First-principles data

Ta4AlC3 (P63/mmc), compare: mixture | DFT (LDA) | volume in LDA: 12.37 Å³ per atom | formation energy in LDA: -0.661 eV per atom [expt.: volume = 12.64 Å³/atom (293 K, diffraction)]
YNiC (No. 131), compare: mixture | DFT (LDA) | volume in LDA: 14.38 Å³ per atom | formation energy in LDA: -0.451 eV per atom
Hf2ZrC2 (No. 166), compare: mixture | DFT (LDA) | volume in LDA: 14.47 Å³ per atom | formation energy in LDA: -0.815 eV per atom
LiCa2Si2 (No. 12), compare: mixture | DFT (LDA) | volume in LDA: 20.87 Å³ per atom | formation energy in LDA: -0.500 eV per atom
La3SnI3 (No. 214), compare: elements | DFT (LDA) | volume in LDA: 35.90 Å³ per atom | formation energy in LDA: -1.230 eV per atom
Ni3In2Se2 shandite, compare: mixture | DFT (LDA) | volume in LDA: 16.04 Å³ per atom | formation energy in LDA: -0.365 eV per atom | largest moment on an atom in LDA: 0.00 μB